Calculated properties

Compound & Space group & Case & Theory & Remark & Result & expt. \\
\hline
InPt$_{8}$Sc$_{2}$Sb & R3m & at 3 GPa & PET-OMat-S (machine-learned potential) & - & average volume per atom 17.8 Å^3/atom & - \\
Fe2CoNi2 & R-3m & +1.5% biaxial strain in the (0001) plane & GGA-PBEsol & - & mean density of states in a window of roughly ±0.2 eV centred on E$_{F}$ 1.123 states/eV per atom; spin polarisation of the electronic states near the Fermi level -63.83 %; maximum spin magnetic moment on a single atom 2.442 μ_B; elastic strain energy 6.453 meV/atom; average in-plane normal stress (+ tensile, − compressive) 6.385 GPa & - \\
Al$_{2}$GaInN$_{4}$ & Cm & - & MACE-MPA-0 (machine-learned potential) & - & average volume per atom 12.2 Å^3/atom & - \\
cubic CsSrBr3 & Pm-3m & - & GGA-PBEsol & - & Voigt-Reuss-Hill Poisson ratio ν$_{VRH}$ 0.301; longitudinal wave velocity of the polycrystalline aggregate 2.868 km s⁻¹; transverse acoustic velocity v$_{T}$ in polycrystalline form 1.530 km s⁻¹; Debye temperature Θ$_{D}$ from the average sound velocity 147.4 K & - \\
CoNi2Al3 & P4/mmm & +2% biaxial strain in the (001) plane & GGA-PBEsol & - & average volume per atom 11.9 Å^3/atom & - \\
stishovite (SiO2) & P42/mnm & - & r²SCAN & - & calculated electronic band gap 6.31 eV & optical gap = 8.75 eV (single crystal, 290 K, optical absorption threshold) \\
LiC & Immm & -1.5% biaxial strain in the (100) plane & PBE0@PBE & - & calculated minimum direct band gap 5.442 eV & - \\
VNbTaN$_{3}$ & P-6 & -3% biaxial strain in the (0001) plane & PET-MAD-S 1.6 (machine-learned potential) & - & average volume per atom 10.2 Å^3/atom & - \\
In2GaAlO6 & Cm & - & RPBE & doubtful: it includes the strain energy of another functional's geometry & E$_{form}$ -1.67 eV/atom & - \\
SiGeP$_{2}$O & P2$_{1}$ & - & HSE06@PBE & - & calculated minimum direct band gap 2.233 eV & - \\
lithium tetrathiophosphate & I-42m & +2% uniaxial strain along [110], other dimensions held & GGA-PBEsol & without LO-TO splitting & ω$_{max}$(Γ) 524 cm^-1 & - \\
SrSi6N8 & Imm2 & - & GGA-PBE & - & m$_{e}$* 1.61 m0 & - \\